We ran r2SCAN+U on Bi$_2$NiO$_6$ (Pbcn, #60) and found that its crystal density is 8.54 g/cm³ and its electronic DOS g(E$_F$) is 0.033 per eV per atom.
When BaAg$_2$S$_2$ (Pnma, #62) is calculated with HSE06+D3, the formation energy is -1.07 eV/atom.
We ran r2SCAN on MgGa$_2$Se$_2$S$_2$ (C2, #5) and found that its calculated bandgap is 2.85 eV.
When LiVO$_3$ (lithium metavanadate) (P2$_1$, #4) is calculated with HSE06, the calculated bandgap is 3.36 eV. Experimentally, LiVO3 (C2/c) has a band gap of 3.1 eV (powder, 295 K, diffuse reflectance).
We ran r2SCAN on LuHfN2 (R-3m) and found that its crystal density is 12.90 g/cm³, its E$_{hull}$ (compound itself excluded from the hull) is -9 meV atom⁻¹, its cohesive energy is 7.09 eV/atom and its electronic DOS g(E$_F$) is 0.21 per eV per atom.
We ran r2SCAN+DMFT at 600 K with a fixed double counting on KBa$_2$CrNbReO$_9$ (P3m1, #156) (double counting: fixed, bands: r2scan, kelvin: 600) (remark: sensitive to the assumed scattering) and found that its paramagnetic-state power factor at 600 K from dynamical mean-field theory is 1.3 μW/(cm K²).
We ran r2SCAN on the (110) Li$_3$Mg$_2$Si$_5$ surface (P4/mmm, #123) and found that its work function φ is 3.48 eV.
We ran HSE06 on Be$_2$Ga$_4$Sn$_2$GeO$_{14}$ (P1, #1) and found that its formation energy is -2.00 eV/atom.
When AlTeI (Pnma) is calculated with r2SCAN+rVV10, the calculated bandgap is 1.91 eV.
When BeSi$_3$B$_{21}$As$_3$ (P1, #1) is calculated with HSE06, the calculated smallest direct gap is 2.45 eV.
We ran r2SCAN on MnAl$_6$C$_4$ (P$\bar{3}$m1, #164) and found that its formation energy is -0.13 eV/atom.
We ran r2SCAN on La$_2$CuThO$_6$ (P4/mmm, #123) and found that its rigidity modulus is 74 GPa and its Young's modulus is 192 GPa.